We ran r2SCAN+U on a (001)-oriented surface of magnesium dimolybdate (P21/c, No. 14) (on: cation) and found that its Ead of NH3 on a metal(loid) cation is -0.88 eV.

When AgZnInS3 (Cm, No. 8) is calculated with HSE06, the calculated Eg is 1.53 eV.

We ran DD-r2SCANH with spin-orbit coupling on MgSnSb2 (I-42d, No. 122) and found that its smallest vertical gap relative to the band gap Eg, both from DD-r2SCANH is 0.00 eV.

We ran HSE06 on tritin octafluoride (P21/c, No. 14) and found that its calculated Eg is 4.50 eV.

We ran r2SCAN+rVV10 on Sr3Fe2O5 (Immm, No. 71) and found that its volume is 14.3 Å³ per atom.

When K2NiF4-type dicalcium germanate is calculated with r2SCAN, the volume is 11.6 Å³ per atom. Measurements on Ca2GeO4 (Pnma) find a volume of 14.46 Å³/atom (295 K, diffraction).

When a (211)-oriented surface of Ta4Ru (I4/m, No. 87) is calculated with r2SCAN+rVV10, the electron work function is 3.84 eV.

When HoY3 (P63/mmc, No. 194) is calculated with r2SCAN (remark: 4f moments left out), the largest site-resolved magnetic moment is 0.40 Bohr magnetons, the saturation magnetization is 0.23 T, the abs((N_↑ − N_↓)/(N_↑ + N_↓)) at EF is 4 % and the E(lowest non-FM order) − E(FM) is 7 meV per magnetic atom.

We ran r2SCAN on LuGa(BO3)2 (R-3, No. 148) and found that its mass per unit volume is 6.07 g/cc, its energy relative to the most stable decomposition products is 1 meV per atom and its energy of cohesion is 6.45 eV per atom.

We ran r2SCAN+U on a (212)-oriented surface of ferrous oxide (C2/c, No. 15) (on: cation) and found that its Ead of CO on a metal(loid) cation is -0.97 eV.

We ran r2SCAN+rVV10 on La4Pt3Si (Pmm2, No. 25) and found that its formation energy is -1.11 eV per atom.

We ran r2SCAN+rVV10 on BaCu2Zn3 (P6/mmm, No. 191) and found that its volume is 18.2 Å³ per atom.

When Mg3Cd8BeTe12 (P1, No. 1) is calculated with HSEsol, the volume is 32.5 Å³ per atom.

When MnCo (Pm-3m, No. 221) is calculated with r2SCAN, the mass per unit volume is 8.25 g/cc, the energy relative to the most stable decomposition products is 71 meV per atom, the energy of cohesion is 4.10 eV per atom and the density of states at the Fermi level is 0.74 per eV per atom.

When a (110)-oriented surface of ordered Sr0.25Ca0.75O (Pm-3m, No. 221) is calculated with the study of adsorption in HSE06+D4 (starting from r2SCAN's structures), the adsorption energy ΔE_F calculated with HSE06+D4 is 0.202 eV.

We ran HSE06 on CaMnSi2O6 (C2/c, No. 15) and found that its formation energy is -2.84 eV per atom. Experimentally, CaMnSi2O6 (C2/c) has a formation enthalpy of -2947.2 kJ/mol (clinopyroxene, 298 K).

We ran r2SCAN+rVV10 on ScPd5Sn (P4/mmm, No. 123) and found that its volume is 16.9 Å³ per atom.

We ran r2SCAN+rVV10, against HSE06's band edges on interstitial Zn in Cu2CdGeTe2Se2 (C2) and found that its donor ionization energy is 0.16 eV and its depth ΔE of the deepest defect level from the closer of Ec and Ev is 0.16 eV.

When CdBeSe2 (I-42d, No. 122) is calculated with r2SCAN+rVV10, the mass per unit volume is 5.30 g/cc, the energy relative to the most stable decomposition products is 23 meV per atom and the energy of cohesion is 3.47 eV per atom.

When Mg3TeSe2 (Cc, No. 9) is calculated with r2SCAN, the mass per unit volume is 3.47 g/cc, the energy relative to the most stable decomposition products is 16 meV per atom and the energy of cohesion is 3.40 eV per atom.

When orthorhombic iron(III) molybdate is calculated with r2SCAN+U, the magnetic moment is 0.00 μB/atom.

We ran r2SCAN on NiZnSb2 (P-3m1) and found that its mean energy for a set of vacant lattice sites is 0.18 eV.

When a (211)-oriented surface of Ba3Bi4O12 (Im-3m, No. 229) is calculated with r2SCAN, the surface energy is 0.84 J/m^2.

We ran HSE06 on LiNdS2 (P21/c, No. 14) (remark: 4f levels left out) and found that its calculated Eg^dir is 2.78 eV and its calculated Eg^SOC is 2.45 eV.

When Na2ZnPtO4 (P2/c) is calculated with r2SCAN, the electron effective mass is 1.53 m_e.

We ran r2SCAN on Ag6PdF12 (R-3) and found that its mass per unit volume is 5.85 g/cc, its energy relative to the most stable decomposition products is 3 meV per atom, its energy of cohesion is 3.02 eV per atom and its density of states at the Fermi level is 0.42 per eV per atom.

When NbBrCl4 (P-1) is calculated with r2SCAN+rVV10, the formation energy is -1.46 eV per atom.

We ran r2SCAN+rVV10 on KBiTe2 (R-3m, No. 166) and found that its G is 18 GPa and its Young's modulus E is 44 GPa.

We ran HSE06+D3 on ordered CdTe0.5Se0.5 (P-4m2, No. 115) and found that its magnetic moment is 0.00 μB/atom.

We ran r2SCAN on NaAu3Ge (Pa-3, No. 205) and found that its volume is 18.8 Å³ per atom. Measurements on it find a volume of 18.35 Å³/atom (diffraction).

When Y4AsTe3 (Cmmm) is calculated with r2SCAN, the volume is 28.3 Å³ per atom.

We ran G0W0 with the Bethe-Salpeter equation (from r2SCAN) on LiNbO3-type magnesium metastannate (remark: estimated for the indirect exciton, with the direct one at 4.68 eV) and found that its calculated G0W0+BSE optical gap is 4.56 eV. Measurements on MgSnO3 (phase not stated) find an optical gap of 3.38 eV (film, direct allowed, spray-deposited from 1:1 Mg:Sn solution, annealed at 500 C, Tauc plot).